{"compound": "Ti2InC MAX phase", "method": "revPBE", "volume [Å³/atom]": 15.5}
{"compound": "Rb2CuCl4 (rubidium tetrachlorocuprate)", "space_group": "Cmce", "method": "rVV10", "net magnetic moment [μB/atom]": 0.14}
{"compound": "Mn2Al3Si3O11(OH)3", "space_group": "P21/m", "method": "HSE06+D3", "remark": "D3 may have made this false", "lattice constant a [Å]": 8.575, "lattice constant b [Å]": 5.710, "lattice constant c [Å]": 9.599, "cell angle β [degrees]": 109.08}
{"compound": "antimonselite (antimony(III) selenide)", "expt.": "volume = 26.92 Å³/atom (diffraction)", "method": "r2SCAN+rVV10", "volume [Å³/atom]": 27.8}